First-principles data

At the r2SCAN level, monoclinic NaCaBO$_3$ (space group C2/c) shows a lattice constant a of 5.089 Å, a lattice constant b of 9.530 Å, a lattice constant c of 6.197 Å and a β of the conventional cell of 103.2 °. According to PBE, an O substitutional on N (ON) (next to 3 Al and 3 Y) in trigonal YInAlN$_3$ (space group P3m1) (1/12 substitution) has a lattice constant a of 3.245 Å, a lattice constant c of 7.949 Å, a mean distance from the doped site to its 6 nearest neighbours of 2.340 Å and a change in volume per atom of -0.031 %. According to PBE, a slab cut parallel to the (100) plane of Al$_2$Cu (slab thickness of about 13 Å) has a lattice constant a of 2.785 Å, a lattice constant b of 4.651 Å, a mean distance to the nearest neighbour of 2.633 Å and a height between the outermost atoms of 11.43 Å. According to PBEsol, Mo6SnS8 (space group R-3) has a lattice constant a of 9.058 Å and a lattice constant c of 11.33 Å. In the lab, Mo6SnS8 (R-3) shows a = 9.174, c = 11.367 Å (powder, diffraction). At the PBE level, an As substitutional on Bi (AsBi) in hexagonal PdBi (space group P6$_3$/mmc) (1/16 substitution) shows a lattice constant a of 4.299 Å, a lattice constant c of 5.724 Å, a mean distance from the doped site to its 6 nearest neighbours of 2.676 Å and a change in volume per atom of -1.462 %. According to r2SCAN, an I substitutional on Se (ISe) in antifluorite lithium selenide (1/16 substitution) has a lattice constant a of 6.025 Å, a mean distance from the doped site to its 8 nearest neighbours of 2.905 Å and a change in volume per atom of 2.000 %. At the LDA level, Pt3PdSi4 (space group Pm) (under +1.5% of biaxial strain in the (010) plane (on the ordered crystal's own axes)) shows a lattice constant a of 5.622 Å, a lattice constant b of 3.503 Å and a lattice constant c of 6.016 Å. According to PBEsol, N substituting for O (site 5 of 5) in NbVO5 (space group Cc) (1 in 20) has a lattice constant a of 12.40 Å, a lattice constant b of 4.787 Å, a lattice constant c of 5.477 Å, a mean distance from the doped site to its 2 nearest neighbours of 1.906 Å and a change in volume per atom of 0.573 %.